First-principles data

With HSE, we obtain for MgZn2S3 in Cmc21 a calculated energy gap of 3.9 eV. Experimentally, MnGa2Se4 (I-4) has a band gap of 2.5 eV (single crystal, 298 K, optical absorption edge). With HSE, we obtain for MnGa2Se4 in I-42m a calculated energy gap of 1.9 eV. With r²SCAN, we obtain for ThCr2Si2-type SmNi2As2 (remark: 4f levels left out) a calculated energy gap of 0.0 eV. With HSE, we obtain for CdGa4Sb4Se in R3m a calculated energy gap of 0.7 eV. With HSE, we obtain for Ba4Hf3TiO12 in P4/mmm a calculated energy gap of 3.3 eV. Calculations on Na2Bi4O7 in C2/c with HSE yield a calculated energy gap of 3.8 eV. Calculations on Hf2Se3S3 in Pm with HSE yield a calculated energy gap of 1.3 eV. With HSE, we obtain for Bi3AsSe3 in R3m a calculated energy gap of 0.1 eV. With DD-RSH-CAM, we obtain for MgCN2 in R-3m a calculated energy gap of 6.7 eV. With HSE, we obtain for AgCuHgSiS4 in I-4 a calculated energy gap of 1.5 eV. When Pb0.8Sn0.2S (alloy, Pnma) is measured, the band gap is 1.22 eV (295 K, diffuse reflectance). With HSE, we obtain for Pb4SnS5 in I4/mmm a calculated energy gap of 0.4 eV. Calculations on MgCd2S3 in Cmc21 with G0W0 with spin-orbit coupling yield a calculated energy gap of 3.4 eV. As measured, As2Te3 (amorphous) has an optical gap of 0.83 eV (298 K, from (αħω)^1/2 extrapolation). With HSE, we obtain for rhombohedral As2Te3 a calculated energy gap of 0.5 eV. Calculations on Ni6GaSi in Fm-3m with r²SCAN yield a calculated energy gap of 0.0 eV. Calculations on PtIn6Ga2O8 in Fm-3m with DD-r²SCANH with spin-orbit coupling yield a calculated energy gap of 1.7 eV. Calculations on Ag2FeGeSe4 in Pmn21 with HSE yield a calculated energy gap of 1.3 eV. As measured, HfO2 (phase not stated) has a band gap of 5.65 eV (300 K). With HSE, we obtain for HfO2 in Pbcn a calculated energy gap of 6.4 eV. With HSE, we obtain for Na4Sr2MgSi2N6 in C2/m a calculated energy gap of 2.7 eV. Measurements on MgSnN2 (alloy, Fm-3m) find a band gap of 2.3 eV. With HSE, we obtain for MgSnN2 in Pna21 a calculated energy gap of 2.3 eV. With HSE, we obtain for Na3Si3N5 in P-1 a calculated energy gap of 4.3 eV. With HSE, we obtain for Zn2MoO4(SeO3) in P21 a calculated energy gap of 5.4 eV. Calculations on Lu3Os in Pnma with r²SCAN yield a calculated energy gap of 0.0 eV. Calculations on CdAlSbS in R3m with HSE yield a calculated energy gap of 1.0 eV. With HSE, we obtain for K2CeAg2S4 in C2/m a calculated energy gap of 1.4 eV. With r²SCAN, we obtain for MnVO3-II a calculated energy gap of 0.0 eV. Calculations on PtSnTe in P213 with HSE yield a calculated energy gap of 0.2 eV. With r²SCAN, we obtain for Nb2CuAl3 in R-3m a calculated energy gap of 0.0 eV. Calculations on SrFeO4 in I41/a with HSE yield a calculated energy gap of 3.1 eV. Calculations on CaZr4N5 in I4/m with r²SCAN yield a calculated energy gap of 0.0 eV. With HSE, we obtain for Mg2Sn3O8 in P4332 a calculated energy gap of 4.2 eV. In experiments on CuInSe1.5S0.5 (alloy, I-42d), the band gap is 1.1 eV (film, 295 K, optical transmission). Calculations on Cu2In2Se3S in C2 with HSE yield a calculated energy gap of 0.9 eV. With HSE, we obtain for Gd3GaO in Pnma a calculated energy gap of 0.0 eV.